Calculated properties

At the HISS level, CdBaOS(11-20) surface in #186 (6.3 Å thick layer) shows an electron affinity of 2.1 eV.
At the PBEsol level, ordered Mg0.8Zn0.2Rh in #123 shows a density of states within about 0.2 eV of the Fermi level of 0.701 states/eV per atom, a shear modulus (Hill average) of 67.34 GPa, a Young's modulus (Hill average) of 173.6 GPa, an elastic constant C11 of 199.7 GPa, an elastic constant C12 of 110.0 GPa and an elastic constant C13 of 105.8 GPa.
According to r2SCAN+rVV10, ordered HgS0.5Se0.5(110) surface in #122 (10.6 Å thick layer) has a surface energy of 0.3 J/m².
According to r2SCAN, Cl at the Br position (ClBr) in InBa3Se4Br in #69 (1/4 substitution) has a lattice constant a of 12.32 Å, a lattice constant b of 12.32 Å, a lattice constant c of 15.10 Å, a mean distance from the doped site to its 4 nearest neighbours of 3.250 Å and a change in volume per atom of -0.569 %.
According to HSE06, a (110) film of TaRh2Al (about 10 Å thick, with In for the outermost Al) has a work function of 4.5 eV.
According to rev-vdW-DF2, a neutral O vacancy (VO) (site 4 of 4) in O2I in #14 (supercell size: 24 atoms, chemical potential limit: O-rich) (remark: doubtful: it includes the strain energy of another functional's geometry) has a formation energy of 1.3 eV.
At the r2SCAN level, La4N2Se3 in #15 shows a lattice constant a of 13.39 Å, a lattice constant b of 10.38 Å, a lattice constant c of 6.624 Å and a β of the conventional cell of 90.15 °.
When undoped Sr2Ta2O7 (Cmcm) is measured, the band gap is 4.6 eV. At the optB86b-vdW level, Sc at the Sr position (ScSr) (6-fold site) in Sr2Ta2O7 (strontium pyrotantalate) in #63 (12.5% Sc-doped) shows a computed widest gap near the Fermi level of 3.027 eV and a computed gap between filled and empty levels of 0.000 eV.
At the HSE06 level, FeLaF6(001) surface in #225 (8.5 Å thick layer) shows a surface energy of 0.5 J/m².
At the r2SCAN level, PbPdF4 in I4/mcm shows a computed widest gap near the Fermi level of 1.418 eV and a computed gap between filled and empty levels of 1.418 eV.
At the r2SCAN level, a neutral Sn vacancy (VSn) (next to 3 Ge and 1 Sn) in Sn3GeSi8 in #156 (calculated in a cell of 48 atoms) (remark: doubtful: the moment doesn't fit the electron count, so bands are partly filled on this k-mesh) shows a net spin moment of the cell of 1.554 μB and a largest spin moment on one atom of 0.131 μB.
At the r2SCAN+SOC level, a neutral La antisite on the Sr site (LaSr) in Cu9LaSr2 in #12 (36-atom supercell, referenced to the pure elements) (remark: doubtful: it includes the strain energy of another functional's geometry) shows a formation energy of -0.4 eV.